How well do first-principles methods describe HfSiO4 (I41/amd)?

Lattice thermal conductivity at 300 K: calculated: Boltzmann equation in PET-MAD, on a structure that the potential relaxed and DFT didn't, by the Boltzmann equation in a learned potential 21.42 W/(m K) | lab: 13.3 W/(m K) (thermal conductivity, polycrystal, 97.6% dense, 303 K, laser flash and hot disk)